DFT results

Li3Ge4Br11 in C2 was studied in r²SCAN+D4, where its computed minimum direct energy gap equals 2.47 eV.
Within r²SCAN+rVV10, hexagonal BrCl6 in P622 is found to have a main component Vzz of the chlorine EFG tensor of 52.91 10²¹ V/m², a field-gradient asymmetry (Vxx − Vyy)/Vzz at the Cl nucleus of 0.11, a ³⁵Cl NQR frequency of 52.36 MHz and a ³⁵Cl nuclear quadrupole coupling constant of 104.53 MHz.
Within GW (G0W0 from r²SCAN), PtGeS in Pca21 is found to have a computed E_gap of 1.41 eV.
orthorhombic KAlO2 in Ima2 was studied in r²SCAN+rVV10, where its net magnetization equals 0.00 μB per atom.
LiHg3 in P63/mmc was studied in r2SCAN, where its heat of formation equals -0.20 eV per atom. In the lab, it shows a formation enthalpy of -112.1 kJ/mol (291 K, thermochemical data quoted from Bichowsky and Rossini).
spinel CuRh2S4 was studied in r2SCAN, where its heat of formation equals -0.58 eV per atom.
Within PBEsol with the coupling to phonons, cubic Ca2Pt in Fm-3m is found to have a γ of 1.77 mJ/(mol K²).
Within r²SCAN+rVV10, trigonal Cs2LiScCl6 in P-3m1 is found to have a mass density of 3.22 g/cm³, an energy relative to competing phases of 6 meV atom⁻¹ and an E_coh of 3.99 eV per atom.
Within r²SCAN+rVV10, SrZnSnSe4 in Ama2 is found to have a computed minimum direct energy gap of 2.19 eV.
tetragonal NaAgIn4Sn in P4/mmm was studied in PBEsol, where its net magnetization equals 0.00 μB per atom.
Within PBEsol, fully quasi-harmonic, PaOs2 in I-42d is found to have a mean linear thermal expansion coefficient at 300 K (full QHA, PBEsol) of 7.8 ×10⁻⁶ K⁻¹.
tetragonal CsAuIBr2 in I4/mmm was studied in HSE06, where its computed E_gap equals 0.93 eV.
AgCu2PSe4 in Pmn21 was studied in r2SCAN, where its average volume per atom equals 21.8 Å³ per atom.
orthorhombic K2TiTe2Se in Cmc21 was studied in r²SCAN+rVV10, where its net magnetization equals 0.00 μB per atom.
Within r2SCAN, SrPd2Ga2 in I4/mmm is found to have a mass density of 7.25 g/cm³, an energy relative to competing phases of 33 meV atom⁻¹, an E_coh of 3.87 eV per atom and an electronic DOS g(EF) of 0.51 per eV per atom.
rhombohedral Li5Si2 in R-3m was studied in r²SCAN+rVV10, where its computed E_gap equals 0.00 eV.
tetragonal Na2SrZrF8 in I422 was studied in r2SCAN, where its heat of formation equals -3.77 eV per atom.
Within r²SCAN, of the electrons alone, at long wavelengths, monoclinic CsGaO2 in C2/c is found to have a refractive index (RI) of 1.662 and a birefringence of 0.114.
monoclinic Hg2IBr3 in C2 was studied in r²SCAN+rVV10, where its heat of formation equals -0.45 eV per atom.
tetragonal Ag44O15 in P-42m was studied in r2SCAN, where its average volume per atom equals 17.3 Å³ per atom.
Within HSE06+D3, matlockite-type PbIF is found to have a low-frequency dielectric constant of 45.5.
Mn2TlAsSe in I4mm was studied in r2SCAN, where its me* equals 1.71 m_0.
Within r2SCAN, tetragonal Cd2PI in P-42c is found to have a r2SCAN high-frequency relative permittivity of 6.42.
Within a learned potential, harmonic, on a structure that the potential relaxed and DFT didn't, Na2SrSnSe4 in Fmm2 is found to have a lowest zone-center optical phonon frequency (MLIP, imaginary shown as negative) of 55 cm⁻¹, an ω_max(Γ) (MLIP, no LO-TO splitting) of 247 cm⁻¹, a lowest vibrational wavenumber among modes that double the unit cell (machine-learned force field, negative when imaginary) of -13 cm⁻¹, a largest imaginary phonon frequency from a machine-learning potential (given as negative, 0 if none) of -13 cm⁻¹ and a maximum phonon frequency (machine-learning potential) of 266 cm⁻¹.